Computed values

Bi6RuO12 (space group P-1) by r²SCAN, with faces that a learned potential relaxed and DFT didn't → nanoparticle formation energy ΔE_f at a size of 5 nm, using slab models relaxed only with a machine-learned interatomic potential -1.148 eV/atom
MnFe4Al (space group P-1) by r2SCAN → mean E_vac for a set of vacancies 1.72 eV
Ta2V3Mn(0001) (space group R-3m), no spin by r2SCAN → surface energy 3.5 J/m²
Ni5(TeO3)4Br2 (space group C2/c) by r²SCAN+U+rVV10 → mean atomic volume 15 A^3/atom [expt.: volume = 15.45 Å³/atom (diffraction)]